## Ti₃₆H (P-3m1), NM calculation
r²SCAN+rVV10 results
ΔH_f: 0.00 eV per atom

## Zr₅Ga₃C (P6₃/mcm), (21-32) slab
r²SCAN results
E_vac − E_F: 3.50 eV

## dirubidium trimolybdate (C2/c)
HSE06 results
computed smallest direct gap: 4.97 eV

## BaCdSiSe₄ (Ama2)
HSE06 results
valence-band N_v*K* at the HSE06 level: 1.2
smallest eigenvalue of the HSE06 hole effective mass tensor: 0.52 m_e
largest principal hole effective mass (HSE06): 1.94 m_e
minimum vertical separation between the two highest valence bands near the VBM (HSE06): 0.06 eV
assured valence-band Fermi surface complexity factor N_v*K* from HSE06: 1.2
assured HSE06 hole DOS effective mass: 1.07 m_e

## Nb2CP (P63/mmc)
PBEsol results
magnetic moment: 0.00 Bohr magnetons per atom

## Cu2CdSiTeSe3 (Cm)
r²SCAN results
r2SCAN-calculated ε_inf: 8.89

## 2H-carborundum (P6₃mc), interstitial Al
a hydrogen-like model (on r²SCAN's band mass) results
remark: a hydrogen-like estimate
donor ionisation energy (E_C − E_D): 0.05 eV

## WNi₁₂Ga₃ (P4/mmm)
r²SCAN results
shear modulus of elasticity: 101 GPa
elastic modulus: 262 GPa

## Zr₃CuS (Cmcm), (023) slab
r²SCAN results
surface energy: 1.51 J m-2

## LaScSi (I4/mmm), NM calculation
r²SCAN results
computed electronic band gap: 0.00 eV

## WIn3Al8Sb12 (P1)
r²SCAN+rVV10 results
shear modulus of elasticity: 21 GPa
elastic modulus: 55 GPa

## Ho₂TeSe₂ (Fddd), neutral Se vacancy defect, selenium-rich environment
r²SCAN+rVV10 results
defect formation enthalpy ΔH_f: 4.72 eV

## PbTi2O6 (Pbcn)
r²SCAN results
shallow-donor binding energy in the hydrogenic effective-mass approximation: 14.7 meV
hydrogenic donor radius: 11.9 Å
effective static dielectric constant seen by a point charge: 41.1

## La₂PI₂ (P-3m1)
vdW-DF3-opt2 results
computed electronic band gap: 0.00 eV

## Fe₅Ge₂ (C2/m)
r²SCAN results
ρ: 8.06 g/cc
energy above the convex hull of competing phases: 59 meV atom⁻¹
cohesion energy: 4.45 eV per atom
electronic density of states at the Fermi level N(E_F): 0.52 per eV per atom

## Na₃GdI₆ (C2)
an estimate of Ce³⁺'s light (PBEsol ΔSCF and a learned potential's force constants) results
estimated ΔE_Stokes(Ce³⁺): 0.14 eV
estimated PL linewidth of each Ce(III) doublet component at T = 300 K: 144 meV